Formula  Symmetry  System  Theory  Remark  Result  expt.
InSbS$_{4}$  P2/m  uniaxial [010] strain of -1.5%, laterally clamped  MACE-MPA-0+D3(BJ) (machine-learned potential)  doubtful: it relaxed to a cell whose proportions differ from the given one's by over 8%  lowest zone-centre optic mode frequency (negative when imaginary) 75.80 cm-1  -
CsHg$_{2}$  Imma  -  HSE06 hybrid DFT  doubtful: it relaxed to a cell whose proportions differ from the given one's by over 8%  lowest zone-centre optic mode frequency (negative when imaginary) 12.17 cm-1  -
ordered Mg$_{0.5}$Zn$_{0.5}$Te  I$\bar{4}$2d  +0.5% equibiaxial strain in (110)  r2SCAN meta-GGA  -  lowest zone-centre optic mode frequency (negative when imaginary) 57.85 cm-1  -
Ga$_{3}$NPSb  P3m1  at a pressure of 8 GPa  r2SCAN meta-GGA  -  lowest zone-centre optic mode frequency (negative when imaginary) 40.70 cm-1  -
Sn$_{2}$PtSSe$_{5}$  P3m1  at a pressure of 4 GPa  rVV10  -  lowest zone-centre optic mode frequency (negative when imaginary) 32.18 cm-1  -
LaSiAl3  I4mm  -  GGA-PBEsol  -  lowest zone-centre optic mode frequency (negative when imaginary) 128.5 cm-1; phonon-induced electrical resistivity parallel to the basal plane at 300 K 28.29 uOhm cm; ρ$_{c}$ (phonon-limited, 300 K) 19.14 uOhm cm; electron-phonon coupling strength λ 0.550; electronic MFP λ$_{e}$ (T = 300 K) 6.949 nm  -
MgHg$_{2}$S$_{3}$  Immm  -  GGA-PBEsol  -  lowest zone-centre optic mode frequency (negative when imaginary) 47.55 cm-1  -
HgSe  P3221  -2.25% uniaxial strain along [1-100], other dimensions held  SevenNet-l3i5 (machine-learned potential)  -  lowest zone-centre optic mode frequency (negative when imaginary) 19.66 cm-1  -
CdSe  R3m  -  PET-MAD-S 1.6 (machine-learned potential)  -  lowest zone-centre optic mode frequency (negative when imaginary) 25.80 cm-1  -
LaScO$_{3}$  P6$_{3}$/mmc  -  r2SCAN+D3(BJ)  -  lowest zone-centre optic mode frequency (negative when imaginary) 79.23 cm-1; average ε$_{∞}$ 4.119; polarization-averaged long-wavelength refractive index 2.029; linear birefringence (e-ray index minus o-ray index) 0.035  LaScO3 (Pnma): refractive index 2.11 (film, ellipsometry at 400 nm)
CuCd$_{2}$InS$_{4}$  I$\bar{4}$2m  -  SevenNet-0 (machine-learned potential)  -  lowest zone-centre optic mode frequency (negative when imaginary) 56.85 cm-1  -
Sr$_{2}$CoCu  R3m  -  GGA-PBEsol  -  lowest zone-centre optic mode frequency (negative when imaginary) 75.43 cm-1  -
GeBi$_{2}$Te$_{4}$  R$\bar{3}$m  uniaxial [1$\bar{1}$00] strain of -3.6%, laterally clamped  r2SCAN+rVV10  -  lowest zone-centre optic mode frequency (negative when imaginary) 29.78 cm-1  -
Zn$_{2}$Ge$_{2}$P$_{3}$Sb  C2  uniaxial [010] strain of -3.6%, laterally clamped  HSE06 hybrid DFT  -  lowest zone-centre optic mode frequency (negative when imaginary) 78.34 cm-1  -
GaPS2Se2  P1  -  GGA-PBEsol  -  lowest zone-centre optic mode frequency (negative when imaginary) 65.68 cm-1; average ε$_{∞}$ 6.928; polarization-averaged long-wavelength refractive index 2.632  -
Cd$_{3}$Zn$_{3}$S$_{2}$Te$_{4}$  P3m1  +3.38% [1$\bar{1}$00]/[0001] shear strain  Stillinger-Weber (force field)  -  lowest zone-centre optic mode frequency (negative when imaginary) 30.26 cm-1  -
Ca2Sb2O7  P-1  -  r2SCAN meta-GGA  -  lowest zone-centre optic mode frequency (negative when imaginary) 65.01 cm-1; average ε$_{∞}$ 3.312; polarization-averaged long-wavelength refractive index 1.820  -
Bi$_{4}$Se$_{3}$  R$\bar{3}$m  in the unit cell of Sb$_{4}$Se$_{3}$  r2SCAN+D3(BJ)  -  lowest zone-centre optic mode frequency (negative when imaginary) 19.61 cm-1  -
L12 FePd3  Pm-3m  +4.5% biaxial strain in the (110) plane  HSE06 hybrid DFT  -  lowest zone-centre optic mode frequency (negative when imaginary) 82.21 cm-1  -
Zr2As  I4/mmm  -  r2SCAN meta-GGA  -  lowest zone-centre optic mode frequency (negative when imaginary) 94.21 cm-1  -
AgCu3Al4  Cmmm  -  GGA-PBEsol  -  lowest zone-centre optic mode frequency (negative when imaginary) 52.41 cm-1  -
Sr$_{2}$Cu$_{2}$PAs  P$\bar{6}$m2  -  PET-OMat-S (machine-learned potential)  -  lowest zone-centre optic mode frequency (negative when imaginary) 81.15 cm-1  -
Mg6ZnS2Se5  R3m  -  PET-OMAD-S (machine-learned potential)  -  lowest zone-centre optic mode frequency (negative when imaginary) 23.63 cm-1  -
Sr2PdIn3  Cm  -  PET-OMat-S (machine-learned potential)  -  lowest zone-centre optic mode frequency (negative when imaginary) 57.96 cm-1  -